Simulation summary

compound  symmetry  system  theory  remark  result  measured
WTi₃C₄  #166  biaxially strained by +1% in the (0001) plane  PBEsol  -  volume 10.1 A^3/atom  -
ScPd₃  #221  lattice parameters set to ScAl₃ values  PBEsol  -  single-crystal elastic constant C44 64.21 GPa; ν_VRH 0.289; longitudinal wave velocity of the polycrystalline aggregate 4.317 km/s; polycrystalline transverse sound velocity 2.350 km/s; Debye temperature from elastic constants 304.2 K  -
SrCaBr4  P4/nmm  -  LDA  doubtful: it includes the strain energy of another functional's geometry  ΔEf -2.17 eV per atom  -
WMoN₂  #44  ε_[100] = +1%, uniaxial  r2SCAN  doubtful: the average over energy may be far from the value at the Fermi level itself, and can even change the other way  DOS within ~0.2 eV of EF 0.410 states/eV per atom  -
Cd₂ZnSSe₂  #119  -  PBE0  -  computed direct band gap 2.431 eV  -
MgB₂TiO₆  #148  -  HSE03  -  computed electronic band gap 4.43 eV  -
SnMgO₂  -  two-dimensional crystal, both in-plane lattice constants changed by +1%  PBEsol  -  computed electronic band gap 2.26 eV  -
SnSTe  -  two-dimensional crystal  HSE06+D3(BJ)  -  computed electronic band gap 0.00 eV  -
cubic perovskite lead zirconate  -  -  PET-OMat-S (machine-learned potential)  -  volume 14.7 A^3/atom  PbZrO3 (Pbam): volume = 14.27 Å³/atom (100 K, diffraction)
GaS (gallium(II) sulfide)  -  two-dimensional crystal, in-plane uniaxial ε = -1.5%, ⊥ shortest lattice translation  HSE06@PBE  -  E_vac − E_CBM 3.53 eV  -
rock salt ytterbium monoselenide  -  -  PBE  4f levels left out  computed direct band gap 2.771 eV  -
SnSiGe₂  #122  under biaxial strain of -3% in the (001) plane, other dimensions fixed  HSE06@PBE  -  computed electronic band gap 0.87 eV  -
CaTiO₃ (calcium titanate)  #160  -  HSE06  -  computed electronic band gap 3.88 eV  CaTiO3 (perovskite, Pnma): band gap = 3.56 eV
ZrS₂ (zirconium disulfide)  #137  -  PBE  without LO-TO splitting  highest-frequency Γ mode without LO–TO splitting 361 cm^-1  ZrS2 (1T trigonal, P-3m1): highest zone-centre phonon = 334 cm⁻¹ (300 K, micro-Raman spectroscopy)
Ti2GaAl  Cmmm  +1.5% uniaxial strain along [010]  PBE  -  a-axis length 5.602 Å; unit-cell parameter b 8.182 Å; unit-cell parameter c 2.811 Å; volumetric mass density 4.961 g cm⁻³; average nearest-neighbor distance 2.801 Å; minimum first-shell coordination distance d_min of Al 2.801 Å  -
B₄N₃As  #156  -  PBEsol  -  DOS within ~0.2 eV of EF 0.194 states/eV per atom  -
Sr₂HfSnO₆  #225  -  SevenNet-0 (machine-learned potential)  -  volume 14.0 A^3/atom  -
BaCuSnS4  I4mm  -  PBEsol  -  volume 23.0 A^3/atom  -
RuNiSi₄  #166  2 GPa  PBEsol  -  volume 13.8 A^3/atom  -
ZrTi₃O₈  #115  biaxially strained by +2.4% in the (001) plane  GFN1-xTB (tight binding)  -  computed direct band gap 1.600 eV  -
Mn₃Fe₃Sn₂  #187  biaxially strained by +0.5% in the (0001) plane  SevenNet-l3i5 (machine-learned potential)  -  volume 13.8 A^3/atom  -
TiNbC2  P4/mmm  at 3 GPa  MACE-MPA-0 (machine-learned potential)  -  softest optical mode frequency at q = 0 (negative if unstable) 216.1 cm^-1  -
Y₂PdInSn₄  #123  ε_[110] = +3%, uniaxial  PET-OMat-S (machine-learned potential)  -  volume 24.3 A^3/atom  -
MgNiFe₄O₈  #160  biaxially strained by -2.4% in the (0001) plane  LDA+U  not the ground state  computed electronic band gap 1.14 eV  MgNiFe4O8 (alloy, Fd-3m): band gap = 1.92 eV (nanostructure, UV-visible spectroscopy)
In2GaAlN4  P21  +4.5% shear strain between [100] and [010]  GFN1-xTB (tight binding)  without LO-TO splitting  highest-frequency Γ mode without LO–TO splitting 493 cm^-1  -
InGa₂AlO₆  #146  ε_[0001] = -1%, uniaxial  PBE  -  E(ε) − E(0) 1.058 meV/atom; uniaxial stress σ (positive in tension) -2.627 GPa  -
PdAu  #166  biaxially strained by -0.5% in the (10-10) plane  PET-OMAD-S (machine-learned potential)  -  E(ε) − E(0) 0.468 meV/atom; average in-plane normal stress (+ tensile, − compressive) -0.978 GPa  -
ZrNiSi₄  #166  -  PET-OMat-S (machine-learned potential)  -  softest optical mode frequency at q = 0 (negative if unstable) 125.5 cm^-1  -
Se (selenium)  #152  under biaxial strain of +2.4% in the (0001) plane, other dimensions fixed  revPBE+D3(BJ)  without LO-TO splitting  highest-frequency Γ mode without LO–TO splitting 205 cm^-1  unstrained Se (P3221): highest zone-centre phonon = 237 cm⁻¹ (Raman-active A1 mode)
Eu₃Fe₆Ga₂  #229  -  PBE+U  -  a-axis length 9.156 Å  -
Zr₆Fe₇Ga₁₆  #139  -  PBE  -  maximum site-projected spin moment 1.790 μB  -
Mg₂ZnO₃  #164  ε_[1-100] = -0.8%, uniaxial  PBE  -  computed direct band gap 2.974 eV  -